| compound | space group | method | remark | result | measured |
|---|---|---|---|---|---|
| K2SnI4 | C2/m | an independent-particle absorption spectrum (r2SCAN+rVV10, shifted to HSE06's gap) | - | optical anisotropy Δn (589 nm) 0.168; real part of the complex refractive index at 589 nm 2.13; calculated absorption onset relative to the band gap 0.02 eV | - |
| Nb3As2Se5 | P42/mnm, no. 136 | DFT (r2SCAN) | - | D_calc 7.12 g cm⁻³; ΔE vs. competing phases 67 meV/atom; cohesive energy 4.55 eV atom⁻¹ | - |
| PdSn | Pm-3m, no. 221 | DFT (PBE) | - | ΔH_f -0.35 eV atom⁻¹ | - |
| Ni3CdTlS2 | R-3m, no. 166 | DFT (PBEsol) | - | magnetization M 0.00 Bohr magnetons per atom | - |
| AgSbP2S6 | P21, no. 4 | at 0 K, r2SCAN+rVV10 | - | max. clamped EO coefficient r_ij 14.08 pm/V; maximum clamped electro-optic figure of merit n³r 263.5 pm/V; largest clamped electro-optic figure of merit n³r/ε with ε along the field 16.19 pm/V | - |
| ZrCl | R-3m, no. 166 | DFT (r2SCAN) | - | width of the photon-energy range with indefinite permittivity 0.00 eV; C* (CIE L*C*h) 7; CIE L* 65; a* (+ red, − green) 0.00; yellowness (b*) -7; solar absorption efficiency of a flat surface 65 % | - |
| Ba2CdIn | Fm-3m, no. 225 | DFT-LDA | - | magnetization M 0.00 Bohr magnetons per atom | - |
| AgBiS2 | R-3m, no. 166 | r2SCAN+rVV10 | - | calculated electronic band gap 0.73 eV | AgBiS2 (alloy, Fm-3m): band gap 0.98 eV (295 K, UV-Vis-NIR absorption) |
| Sr(OH)F | Pmn21, no. 31 | DFT (r2SCAN) | - | D_calc 3.53 g cm⁻³; ΔE vs. competing phases 31 meV/atom | - |
| ZrSnO4 | Pmn21, no. 31 | r2SCAN+rVV10 | - | D_calc 6.11 g cm⁻³; ΔE vs. competing phases 42 meV/atom; cohesive energy 6.31 eV atom⁻¹ | - |
| Ag3SCl | R3 | r2SCAN+rVV10 with independent particles and r2SCAN+rVV10's gap, where absorption reaches 1 per μm | by direct transitions alone, 0.24 eV above the indirect gap | absorption onset (α = 1 μm⁻¹) 1.25 eV | - |
| MgRuB | Fddd, no. 70 | r2SCAN, quasi-harmonic to first order | - | average linear CTE at room temperature (r2SCAN) 6.8 ppm/K; r²SCAN mean coefficient of linear thermal expansion (CLTE) between 300 and 1000 K 8.1 ppm/K; r2SCAN-calculated mean Grüneisen constant at room temperature 1.30; isochoric temperature derivative of pressure at room temperature from r2SCAN 3.35 MPa/K | - |
| KNaTe | P63mc, no. 186 | DFT (r2SCAN) | without LO-TO splitting | ω_max(Γ) 173 cm⁻¹ | - |
| La2Bi3Te3I9 | Cm, no. 8 | HSE06+D3 | - | V/N 38.6 Å³/atom | - |
| CaIrSb | F-43m | DFT (r2SCAN) | - | logarithmic average phonon frequency ω_log in r2SCAN 6.4 meV; clean-limit London penetration depth 57 nm; intrinsic coherence length ξ_0 from r²SCAN 54 nm; superconducting gap variation over the Fermi surface (r2SCAN) 20 %; λ⟨ω²⟩ (r2SCAN) 93 meV² | - |
| BiPtCl | P4/nmm, no. 129 | r2SCAN+rVV10 | - | magnetization M 0.00 Bohr magnetons per atom | - |